DFT results

DFT (PBEsol) predicts that a neutral P self-interstitial in GaPO4 in I-4, #82 (30 atoms/cell) has a net spin moment of the cell of 1 μB and a largest spin moment on one atom of 0.252 μB.

HSE03 gives a neutral In vacancy in BiInO3 in R32, #155 (30 atoms/cell) (remark: doubtful) a net spin moment of the cell of 0.500 μB and a largest spin moment on one atom of 0.074 μB.

PET-OMAD-S (machine-learned potential) predicts that Ca2AgGe in Amm2, #38 has a bulk modulus of 39 GPa.

SCAN predicts that a neutral Li-on-I antisite in LiIO3 in P63 (30-atom cell) has a net spin moment of the cell of 2 μB and a largest spin moment on one atom of 0.210 μB.

PBE+D3 predicts that a 2D sheet of BiSbSe2Te in C2/m, #12 (number of layers: 2) has an electron affinity of 4.51 eV.

DFT-LDA gives the GeSiO4 (1 1 0) surface in I41md, #109 (4.3 Å thick film) an ionization potential of 8.99 eV.

DFT (PBE) predicts that the (100) surface of TiAg in P4/nmm (8.5 Å film) (remark: doubtful: it includes the strain energy of another functional's geometry) has a surface energy of 1.56 J/m².

PET-OMat-S (machine-learned potential) predicts that a neutral Re vacancy in ReAg2Cl6 in R-3, #148 (36-atom simulation cell, with respect to the elemental phases) (remark: not the ground state; doubtful: it includes the strain energy of another functional's geometry) has a defect formation energy of 1.96 eV.

DFT (PBE) gives La2YAlO6 in R-3 a mean electronic relative permittivity of 4.686 and a long-wavelength refractive index (mean over directions) of 2.165.

DFT (PBEsol) predicts that the Na2BrCl (1 1 0) surface in P4/mmm, #123 (8.7 Å thick film) has a mean distance to the nearest neighbour of 2.831 Å, a distance between the film's outermost nuclei of 6.068 Å and a shortest distance between two atoms of 2.737 Å.

PBE+D3(BJ) gives the diamond-cubic Ge (1 1 1) surface in Fd-3m, #227 (H-capped slab of thickness 9.8 Å) an electron affinity of 4.01 eV.

DFT (PBEsol) predicts that the Ta2WMo2 (0 1 0) surface in Fmmm, #69 (4.6 Å thick film) has a density of states within about 0.2 eV of the Fermi level of 1.099 states/eV per atom.

DFT (PBE) gives the GaAl3P2Sb2 (11-20) surface in R3m, #160 (10.4 Å thick film) an electron affinity of 4.33 eV.

PBE+D2 gives a neutral Si vacancy in beta-Si3N4 (28 atoms/cell) (remark: doubtful: the moment doesn't fit the electron count, so bands are partly filled on this k-mesh) a computed widest gap near the Fermi level of 3.470 eV and a computed gap between filled and empty levels of 0.000 eV. Measurements on undoped Si3N4 (amorphous) find a band gap of 5.0 eV (stoichiometric).

DFT (PBEsol) gives the SrZn2Ag (1 1 0) surface in P4/mmm, #123 (4.9 Å thick film) a density of states within about 0.2 eV of the Fermi level of 0.570 states/eV per atom.

DFT (PBEsol) predicts that the BaSb2 (0 1 0) surface in C2/m, #12 (7.7 Å thick film) (remark: doubtful: it includes the strain energy of another functional's geometry) has a surface energy of 0.38 J/m².

PET-OMat-S (machine-learned potential) predicts that the (11-20) surface of PbCdTe2 in R-3m (4.5 Å film) has a surface energy of 0.08 J/m².

PBE+D3(BJ) predicts that a neutral Se vacancy (next to 3 Sn) in SnPtS2Se2 in P3m1, #156 (24 atoms/cell) has a computed widest gap near the Fermi level of 0.507 eV and a computed gap between filled and empty levels of 0.507 eV.

PET-MAD-S 1.6 (machine-learned potential) predicts that a neutral Ge vacancy (next to 2 Ge and 2 Si) in Sn2Ge3Si3 in P1, #1 (32-atom simulation cell, with respect to the elemental phases) has a defect formation energy of 2.05 eV.

r2SCAN+rVV10 predicts that a neutral O vacancy in SiO2 in I4/mcm, #140 (silicon-rich, 24 atoms/cell) (remark: doubtful: it includes the strain energy of another functional's geometry) has a defect formation energy of 1.99 eV.

DFT (PBE) predicts that the VOTe (1 0 0) surface in Cmmm, #65 (12.8 Å thick film) has a density of states within about 0.2 eV of the Fermi level of 0.591 states/eV per atom, a spin polarisation near the Fermi level of 79.98 % and a largest spin moment on one atom of 1.543 μB.

DFT-LDA gives 2H-SiC in P63mc a volume of 10.2 Å³ per atom. As measured, it has a volume of 10.34 Å³/atom (diffraction).

r2SCAN0 gives Mg at the Ga position in β-GaAlO3 (25% Mg doping) a computed gap between filled and empty levels of 0.000 eV, a net spin moment of the cell of 0.998 μB and a largest spin moment on one atom of 0.216 μB.

DFT-LDA gives a neutral H vacancy (site 2 of 2) in Mg3CdH5F3 in Amm2, #38 (24-atom simulation cell, with respect to the elemental phases) (remark: doubtful: it includes the strain energy of another functional's geometry) a defect formation energy of 1.34 eV.